DFT results

crystal; space group; system; functional; remark; result; measured
Ti2PdNiSi4; Pm; -; DFT-PBEsol; -; calculated bandgap 0.00 eV; -
cubic BaTiO3; Pm-3m; -1.5% biaxial strain parallel to (001); DFT (r2SCAN); doubtful; directionally averaged hole effective mass (harmonic mean) 1.121 m0; -
HfZr2TaSe8; C2/m; -; rev-vdW-DF2; -; calculated bandgap 0.00 eV; -
Li2BiNbO6; R3; -0.5% biaxial strain in the (0001) plane; PBE0@PBE; -; calculated bandgap 3.82 eV; -
Cs2NbF6; P-3m1; -; revTPSS; doubtful: it includes the strain energy of another functional's geometry; enthalpy of formation -2.85 eV per atom; -
TaNbO5; Pm; +3% uniaxial strain along [001]; DFT-PBE; -; "a 3.849 Å; unit cell dimension b 3.871 Å; c-axis length 7.049 Å; D_calc 5.931 g/cm3; nearest-neighbor distance averaged over all atoms 1.927 Å; distance from oxygen to the closest atom in its first coordination shell 1.883 Å"; -
LaOCl; P4/nmm; -; DFT-PBE; -; V/N 20.1 Å^3/atom; volume 19.46 Å³/atom (diffraction)
rutile-type ZrO2; P42/mnm; biaxially strained by +1% in the (001) plane, cell otherwise fixed; HSE06@PBE; -; calculated bandgap 5.55 eV; ZrO2 (phase not stated): band gap 5.8 eV (gate oxide)
GaSb; -; at 3 GPa; DFT (LDA); doubtful; average electron effective mass 0.02 m0; GaSb (cubic (Td), F-43m) at ambient pressure: electron mass 0.042 m_e (single crystal)
LaYGa2O6; P-3m1; fixed LaYLu2O6 cell; HSE06@PBE; -; calculated bandgap 2.74 eV; -
WMoSeSTe2; P3m1; -0.8% [11-20] uniaxial strain; rev-vdW-DF2; -; V/N 21.9 Å^3/atom; -
A-type Pr2O3; P-3m1; +1% biaxial strain parallel to (10-10); DFT-PBE; -; "density of states within about 0.2 eV of the Fermi energy 1.893 states/eV per atom; spin polarisation in the vicinity of the Fermi level 100 %; maximum spin magnetic moment on a single atom 1.876 μB; total energy per atom referenced to zero strain 1.014 meV atom⁻¹; direction-averaged in-plane stress σ_ip (positive for tension) 1.070 GPa"; -
CdNi2O4; I41/amd; -; BLYP; -; "density of states within about 0.4 eV of the Fermi energy 0.488 states/eV per atom; spin polarisation in the vicinity of the Fermi level 81.65 %; maximum spin magnetic moment on a single atom 0.770 μB"; -
BaSi2; Pnma; -; DFT (r2SCAN); -; calculated direct band gap 0.991 eV; BaSi2 (Pnma): smallest direct gap 1.39 eV (film, 500 nm, 295 K, direct absorption edge from photocurrent spectrum)
Hg2SnS2Te; Imm2; -; LAK; doubtful: it includes the strain energy of another functional's geometry; enthalpy of formation 0.01 eV per atom; -
Ge3Si3N8; Imm2; -; PBE0@PBE; -; calculated direct band gap 4.126 eV; -